At the GGA-PBEsol level, a (11-20) slab of hexagonal tungstia (P6/mmm) (12.3 Å slab) shows an E$_{vac}$ − E$_{VBM}$ of 6.5 eV.
At the HSE06@PBE level, a (11-20) slab of GaAlN$_2$ (P3m1) (6.3 Å slab) shows an E$_{vac}$ − E$_{VBM}$ of 6.8 eV.
According to PBE+D3(BJ), a 2D slab of SbScSe$_2$Te (R3m) (1-layer slab) (remark: doubtful) has an E$_{vac}$ − E$_{VBM}$ of 4.6 eV.
At the WC level, the (11-20) surface of CdZnO2 (P3m1) (6.9 Å film) shows an E$_{vac}$ − E$_{VBM}$ of 5.9 eV.
At the GGA-PBE level, a (11-20) slab of MgHg$_2$S$_2$Se (P3m1) (8.4 Å slab) shows an E$_{vac}$ − E$_{VBM}$ of 5.7 eV.
At the GGA-PBE level, a (010) slab of ferroelectric sodium nitrite (5.4 Å slab) shows an E$_{vac}$ − E$_{VBM}$ of 6.4 eV.
At the WC level, the (110) surface of rock-salt NaCl (Fm-3m) (11.9 Å film) shows an E$_{vac}$ − E$_{VBM}$ of 6.3 eV. When NaCl (Fm-3m) is measured, the ionisation energy is 8.54 eV (photoelectric threshold).
At the r²SCAN level, the (11-20) surface of In4GaP5 (R3m) (4.1 Å film) shows an E$_{vac}$ − E$_{VBM}$ of 5.7 eV.
According to WC, the (001) surface of rock-salt PbSe (Fm-3m) (9.3 Å film) has an E$_{vac}$ − E$_{VBM}$ of 4.5 eV.
According to r²SCAN, the (100) surface of HfThSi2O8 (I-4m2) (10.3 Å film) has an E$_{vac}$ − E$_{VBM}$ of 7.3 eV.
According to GGA-PBEsol, a (11-20) slab of delafossite LaCuO$_2$ (R-3m) (5.7 Å slab) has an E$_{vac}$ − E$_{VBM}$ of 3.3 eV.
According to HSE06@PBE, a 2D slab of Sn$_2$SiGeSe$_4$S$_4$ has an E$_{vac}$ − E$_{VBM}$ of 6.5 eV.
At the GGA-PBE level, a (11-20) slab of Pb$_4$GeSeTe$_4$ (R3m) (6.6 Å slab) shows an E$_{vac}$ − E$_{VBM}$ of 4.6 eV.
At the GGA-PBEsol level, a (001) slab of lithium fluoride (10.0 Å slab) shows an E$_{vac}$ − E$_{VBM}$ of 7.7 eV. Measurements on LiF (Fm-3m) find an ionisation energy of 12.3 eV (approximate; called work function, vacuum level to valence band top).
According to RPBE, a (001) slab of BaSeS$_3$ (P2$_1$/m) (20.4 Å slab) has an E$_{vac}$ − E$_{VBM}$ of 4.8 eV.
According to HSE06@PBE, a sheet of Ga2TeSe (P3m1) (2 layers) has an E$_{vac}$ − E$_{VBM}$ of 5.3 eV.
According to PBE+D3(BJ), a 2D slab of Sb$_2$Se$_2$Te (R-3m) (3 layers thick) has an E$_{vac}$ − E$_{VBM}$ of 5.0 eV.
According to rev-vdW-DF2, a 2D slab of monoclinic indium(II) selenide (C2/m) (3 layers thick) has an E$_{vac}$ − E$_{VBM}$ of 5.6 eV.
At the vdW-DF-cx level, a 2D slab of WMoTe$_4$ (Cm) (2 layers thick) (remark: doubtful) shows an E$_{vac}$ − E$_{VBM}$ of 4.8 eV.
According to PW91, a (11-20) slab of CdZnS$_2$ (R3m) (3.9 Å slab) has an E$_{vac}$ − E$_{VBM}$ of 6.1 eV.
According to PBE0@PBE, a (11-20) slab of GeSi$_3$ (P3m1) (d$_{slab}$ = 15.6 Å, hydrogen termination) has an E$_{vac}$ − E$_{VBM}$ of 5.1 eV.
According to GGA-PBEsol, the (11-20) surface of CdHgTe2 (P3m1) (4.6 Å film) has an E$_{vac}$ − E$_{VBM}$ of 5.4 eV.
At the GGA-PBE level, a 2D slab of BiSbIBr$_5$ (remark: doubtful) shows an E$_{vac}$ − E$_{VBM}$ of 6.8 eV.
At the GGA-PBE level, a (010) slab of α-divanadium pentoxide (Pmmn) (17.5 Å slab) shows an E$_{vac}$ − E$_{VBM}$ of 6.6 eV.
According to GGA-PBE, a (110) slab of chalcopyrite silver gallium disulfide (4.1 Å slab) has an E$_{vac}$ − E$_{VBM}$ of 6.3 eV.
At the GGA-PBE level, a (010) slab of InGaS$_3$ (Cm) (3.8 Å slab) shows an E$_{vac}$ − E$_{VBM}$ of 6.2 eV.
According to GGA-PBE, a (100) slab of SnSiO$_4$ (P-42$_1$m) (9.1 Å slab) has an E$_{vac}$ − E$_{VBM}$ of 7.4 eV.
At the GGA-PBEsol level, the (110) surface of anatase-type ZrO2 (I41/amd) (7.1 Å film) shows an E$_{vac}$ − E$_{VBM}$ of 5.9 eV.
At the GGA-PBEsol level, a (110) slab of aluminium antimonide (17.4 Å slab) shows an E$_{vac}$ − E$_{VBM}$ of 4.8 eV. Experiment gives it an ionisation energy of 5.22 eV ((110) face).
At the HSE06@PBE level, a (11-20) slab of MgZnSSe (P3m1) (8.0 Å slab) shows an E$_{vac}$ − E$_{VBM}$ of 6.8 eV.
According to LDA+U, the (100) surface of HfTiO4 (I-4m2) (7.8 Å film) has an E$_{vac}$ − E$_{VBM}$ of 7.0 eV.
At the GGA-PBE level, a (010) slab of magnesium silicon diphosphide (Pna2$_1$) (8.1 Å slab) shows an E$_{vac}$ − E$_{VBM}$ of 5.6 eV.